{"compound": "Sr2Ni4Mg5Zn", "space_group": "Cmmm, orthorhombic", "method": "BLYP", "density of states within about 0.4 eV of the Fermi level [states/eV per atom]": 0.565}
{"compound": "Mg2Al2S3Te2", "space_group": "P-3m1, trigonal", "system": "2D sheet, 2 layers", "method": "HSE06+D3", "theoretical smallest direct gap [eV]": 3.722}
{"compound": "Mg3La4Y", "space_group": "P4/mmm, tetragonal", "system": "(110) facet, 10.9 Å film", "method": "HSEsol", "remark": "doubtful: it includes the strain energy of another functional's geometry", "surface energy [J/m2]": 0.87}
{"compound": "NaAlSe2", "space_group": "C2/m", "method": "PBEsol", "mean electron mass [m_e]": 0.27}
{"compound": "CaPd2SiP", "space_group": "I4mm, tetragonal", "system": "neutral silicon-on-palladium antisite (SiPd), 25-atom cell, from the pure elements", "method": "SevenNet-l3i5 (machine-learned potential)", "defect formation energy [eV]": 1.51}
{"compound": "Co7Ga3", "space_group": "C2/m, monoclinic", "system": "(010) facet, 8.1 Å film", "method": "PBEsol", "net moment [μB/atom]": 0.84}
{"compound": "Ta3W3Mo", "space_group": "Cm, monoclinic", "system": "neutral missing molybdenum atom (VMo), 28-atom cell, from the pure elements", "method": "vdW-DF-cx", "remark": "doubtful: it includes the strain energy of another functional's geometry", "defect formation energy [eV]": 4.22}
{"compound": "Cu2ZnGeS2Te2", "space_group": "P1, triclinic", "method": "PBEsol", "median energy of the optical transitions [eV]": 2.627}
{"compound": "CoGeTe", "space_group": "Pbca", "system": "neutral Co vacancy, 24-atom cell", "method": "HSE06", "remark": "doubtful", "net spin moment of the cell [μB]": 0.000, "largest spin moment on one atom [μB]": 0.043}
{"compound": "Fe3Co2Ni3", "space_group": "P3m1", "method": "HISS", "remark": "doubtful: the cell isn't fully relaxed", "density of states within about 0.4 eV of the Fermi level [states/eV per atom]": 0.424, "spin polarisation near the Fermi level [%]": -46.72, "largest spin moment on one atom [μB]": 3.440}
{"compound": "Ti4NbCN4", "space_group": "R3m, rhombohedral", "method": "HSE06", "density of states within about 0.4 eV of the Fermi level [states/eV per atom]": 0.299}
{"compound": "NbIr2Co", "space_group": "P4/mmm, tetragonal", "system": "manganese at the cobalt position (MnCo), 1 in 8", "method": "r²SCAN+rVV10", "remark": "doubtful: it includes the strain energy of another functional's geometry", "substitution energy [eV]": -0.14}
{"compound": "TiPtCu2", "space_group": "P2_1/m, monoclinic", "method": "HSE06", "energy of formation [eV/atom]": -0.49}
{"compound": "PbC2N2S2", "space_group": "C2/c", "system": "neutral N vacancy, 28-atom cell, from the pure elements", "method": "LDA", "remark": "doubtful: it includes the strain energy of another functional's geometry", "defect formation energy [eV]": 3.20}
{"compound": "CdZn3Se4", "space_group": "Pmm2, orthorhombic", "system": "neutral missing selenium atom (VSe) (next to 1 Cd and 3 Zn), 32-atom cell, from the pure elements", "method": "LDA", "remark": "doubtful: it includes the strain energy of another functional's geometry", "defect formation energy [eV]": 3.44}
{"compound": "Bi3SeS3", "space_group": "P21/m", "system": "(010) surface, 5.7 Å film", "method": "rev-vdW-DF2", "density of states within about 0.2 eV of the Fermi level [states/eV per atom]": 0.334}
{"compound": "FrRbMnF5", "space_group": "Pmmm, orthorhombic", "system": "cobalt at the manganese position (CoMn), 1 in 4", "method": "HSE06", "theoretical widest gap near the Fermi level [eV]": 2.825, "theoretical gap between filled and empty levels [eV]": 2.825, "net spin moment of the cell [μB]": 0.000, "largest spin moment on one atom [μB]": 3.467}
{"compound": "Ga2Al2PSb3", "space_group": "Pmm2", "method": "r2SCAN", "bulk modulus [GPa]": 61}
{"compound": "Mg3Ru2PtSn3", "space_group": "P-62m", "method": "PBEsol", "remark": "doubtful", "density of states within about 0.2 eV of the Fermi level [states/eV per atom]": 0.483}
{"compound": "UN2", "space_group": "Fm-3m", "system": "(111) surface, 9.0 Å film", "method": "HSE06", "electron affinity [eV]": 4.32}
{"compound": "InGeTe3", "space_group": "R-3, rhombohedral", "system": "2D sheet, 1 layer", "method": "TM", "ionization energy [eV]": 5.31}
{"compound": "SrZnO2", "space_group": "R-3m, rhombohedral", "method": "EV93", "theoretical widest gap near the Fermi level [eV]": 2.798, "theoretical gap between filled and empty levels [eV]": 2.798, "experiment": "SrZnO2 (Pnma): band gap 3.95 eV (nanostructure, optical absorption edge)"}
{"compound": "γ-Nb4N3", "space_group": "I4/mmm, tetragonal", "method": "LDA", "density of states within about 0.4 eV of the Fermi level [states/eV per atom]": 0.411}
{"compound": "Sc5SnBi4", "space_group": "I4/m, tetragonal", "system": "(100) facet, 9.4 Å film", "method": "LDA", "work function [eV]": 4.53}
{"compound": "Zr2BTe", "space_group": "P6_3/mmc, hexagonal", "method": "PET-MAD-S 1.6 (machine-learned potential)", "shear modulus (Hill average) [GPa]": 84.75, "Young's modulus (Hill average) [GPa]": 203.7, "elastic constant C11 [GPa]": 205.9, "elastic constant C12 [GPa]": 50.88, "elastic constant C13 [GPa]": 71.78, "elastic constant C33 [GPa]": 228.7}
{"compound": "CsK2Br3", "space_group": "P-3m1, trigonal", "system": "chlorine at the bromine position (ClBr) (next to 6 K), 1 in 12", "method": "r2SCAN", "substitution energy [eV]": -0.25}
{"compound": "Ti3MnRh2", "space_group": "P4/mmm", "system": "Zr substituting for Ti (14-fold site), 1 in 12", "method": "r2SCAN", "density of states within about 0.4 eV of the Fermi level [states/eV per atom]": 0.697}
{"compound": "Li2BaSrSb2", "space_group": "P-3m1, trigonal", "system": "(11-20) facet, 4.8 Å film", "method": "HSE06", "theoretical band gap [eV]": 1.27}
{"compound": "NbW3S6Se2", "space_group": "Imm2", "system": "Sb substituting for Se, 1 in 4", "method": "HSE06+D3(BJ)", "substitution energy [eV]": 2.32}
{"compound": "Pt3Ag2", "system": "(0001)-oriented film, about 12 Å thick", "method": "PBEsol+SOC", "work function [eV]": 5.92}
{"compound": "Zr9Mo4O3", "space_group": "P6_3/mmc, hexagonal", "method": "HISS", "density of states within about 0.4 eV of the Fermi level [states/eV per atom]": 0.444}
{"compound": "Co3Ag3Cu2", "space_group": "R3m", "method": "PBEsol", "energy of formation [eV/atom]": 0.25}